Calculated properties

Within HSE06@PBE, NbInO2Te2 (P2_1) is found to have a calculated Eg (direct) of 1.146 eV. Within HSE06@PBE, NbInC2 (P6_3mc) is found to have a calculated band gap of 1.2 eV. Within LDA+U, Fe4NiCdO8 (R3m) (fixed MgNiFe4O8 cell) is found to have a net spin moment of 1.6 μB per atom. Within r2SCAN, a nanosheet of In2TeSe (-2% in-plane uniaxial strain perpendicular to the shortest lattice vector) is found to have an E_strain of 2.334 meV per atom and a 2D uniaxial stress σ (positive in tension) of -0.991 N/m. Within PBEsol, GeSi2O6 (C222) (at a pressure of 12 GPa) is found to have a longest Ge–X distance (X = first-shell neighbor) of 1.710 Å and a ΔV/V of -9.811 %. When GaS (P63/mmc) is measured, the formation enthalpy is -209.3 kJ/mol (298 K). Within PET-OMAD-S (machine-learned potential), GaS (R3m) (remark: doubtful: it includes the strain energy of another functional's geometry) is found to have a formation energy from the elements of -0.7 eV/atom. Ti2PN (P4/mmm) (at 3 GPa) was studied in PBE, where its atomic volume equals 12 A^3/atom. Experimentally, unstrained InP (F-43m) has a band gap of 1.35 eV (300 K). ZB InP (-1% [110] uniaxial strain) was studied in r2SCAN+D3(BJ), where its calculated band gap equals 1.1 eV. In experiments on MnTe (F-43m), the Young's modulus is 34 GPa (film, nanoindentation on the). In experiments on MnTe (P63/mmc), the ordered moment is 4.35 μB (single crystal, for Mn, single-crystal neutron diffraction at 90 K). In experiments on MnTe (hexagonal, P63/mmc), the longitudinal speed of sound is 3.42 km/s (82 K, in 40 kOe magnetic field) and the transverse speed of sound is 1.73 km/s (321 K, in 40 kOe magnetic field). MnTe (Cmc2_1) was studied in r2SCAN, where its isotropic shear modulus μ (Hill approximation) equals 11.88 GPa, its E_Hill equals 32.47 GPa, its largest atomic spin magnetic moment equals 4.370 μB, its Poisson's ratio νH in the Hill approximation equals 0.366, its longitudinal acoustic velocity (polycrystalline average) equals 3.422 km s⁻¹ and its polycrystalline transverse sound velocity equals 1.572 km s⁻¹. Within SevenNet-0 (machine-learned potential), SnCaO2S (P4/mmm) is found to have a bulk elastic modulus of 107 GPa. Within PBEsol, minium (Pb3O4) (+1% [100] uniaxial strain) is found to have an electron band mass of 0.36 m_0. Within PBE, Cu5Co3Ru2 (P-6m2) (+2% equibiaxial strain in (10-10), other strain components zero) is found to have a mean nearest-neighbour distance of 2.585 Å, a shortest Cu–neighbor distance in the first coordination shell of 2.606 Å and a longest Cu–X distance (X = first-shell neighbor) of 2.657 Å. Measurements on CdTe (F-43m) find a volume of 34.01 Å³/atom (diffraction). zincblende CdTe was studied in RPBE+U+SOC, where its atomic volume equals 38 A^3/atom. Within LDA, Ga4P3As (P-4m2) is found to have a min. optical phonon freq. at Γ (imag. as negative) of 73.65 cm-1. Within LDA, NbKCl6 (F-43m) (remark: without LO-TO splitting) is found to have a highest optical phonon frequency at Γ of 380 cm-1. Within PET-OMAD-S (machine-learned potential), VNb2N3 (P-6m2) (at a pressure of 16 GPa) is found to have an atomic volume of 9 A^3/atom.